DFT results

| compound | space group | system | functional | remark | result | experiment |
|---|---|---|---|---|---|---|
| hcp Mg | P63/mmc | (0001)-plane biaxial strain: +1% | EAM (force field) | - | total energy per atom referenced to zero strain 0.997 meV/atom; mean in-plane stress (negative in compression) 0.671 GPa | - |
| hcp Ru | P63/mmc | at 3 GPa | DFT-LDA | - | mean atomic volume 12.9 Å³/atom | Ru (P63/mmc) at ambient pressure: volume 13.55 Å³/atom (diffraction) |
| rhombohedral TaTiC2 | R-3m | - | r²SCAN | - | 300 K lattice-scattering resistivity in the basal plane 16.01 μΩ cm; phonon-limited resistivity along the c axis at 300 K 15.44 μΩ cm; EPC constant λ 0.542; electron mean free path (EMFP) at 300 K 6.264 nm | - |
| rutile SnO2 | - | (001)-plane biaxial strain: -3% | PET-OMAD-S (machine-learned potential) | - | average lattice thermal conductivity at 300 K 30.23 W/(m·K); lattice contribution to the thermal conductivity normal to the c axis at 300 K 27.39 W/(m·K); c-axis lattice thermal conductivity at 300 K 35.90 W/(m·K); κl,avg (300 K, no isotope scattering) 31.49 W/(m·K) | unstrained SnO2 (P42/mnm): thermal conductivity 0.29 W/(cm K), thermal conductivity 98 W/(m K) (along c, 300 K); unstrained SnO2 (rutile, P42/mnm): thermal conductivity 55 W/(m K) (in the basal plane) |
| CaCSe3 | R-3c | - | GGA-PBEsol | - | B0 33 GPa | - |
| cubic Al4NiCo3 | Im-3m | - | GGA-PBEsol | - | mean atomic volume 11.4 Å³/atom | - |
| tetragonal Al2RhIr | P4/mmm | superlattice with a 2 + 2 repeat | GGA-PBEsol | - | heat of formation -1.01 eV per atom | - |
| tetragonal AlBN2 | P-4m2 | - | GGA-PBEsol | - | elastic constant C33 514.0 GPa; elastic constant C44 215.5 GPa; ν_VRH 0.225; estimated Vickers hardness (empirical correlation) 27.15 GPa; polycrystalline longitudinal elastic wave velocity vl 12.23 km/s; polycrystalline transverse sound velocity 7.282 km/s | - |
| cubic Li2O | Fm-3m | - | HSE | - | theoretical electronic band gap 6.68 eV | optical gap 6.6 eV (optical absorption) |
| cubic ordered Mg0.75Zn0.25O | Pm-3m | - | DFT-LDA | - | mean atomic volume 9.1 Å³/atom | - |
| trigonal CuAgIrRu | P3m1 | - | r²SCAN | - | mean atomic volume 14.2 Å³/atom | - |
| rock salt ZrC | - | under 12 GPa | PW91 | - | DOS near EF (about ±0.2 eV) 0.146 states/eV per atom | - |
| CsCl-type RuHf | - | same cell size and shape as LuRu | r²SCAN | - | DOS near EF (about ±0.2 eV) 0.166 states/eV per atom; mean magnitude of the group velocity on the Fermi surface 5.827 10⁵ m/s | - |
| hexagonal Hg2La | P6/mmm | - | GGA-PBEsol | - | DOS near EF (about ±0.2 eV) 0.696 states/eV per atom; mean magnitude of the group velocity on the Fermi surface 5.545 10⁵ m/s; Voigt–Reuss–Hill shear modulus 28.62 GPa; Young's modulus (Voigt–Reuss–Hill average) 74.34 GPa; elastic constant C11 137.7 GPa; elastic constant C12 54.29 GPa | - |
| delafossite LaCuO2 | R-3m | - | DFT-LDA | without LO-TO splitting | highest-frequency Γ mode without LO–TO splitting 673 cm⁻¹ | highest zone-centre phonon 652 cm⁻¹ (3-layer polytype, powder, Raman) |
| trigonal AlBP2 | P3m1 | - | GGA-PBEsol | - | heat of formation -0.20 eV per atom | - |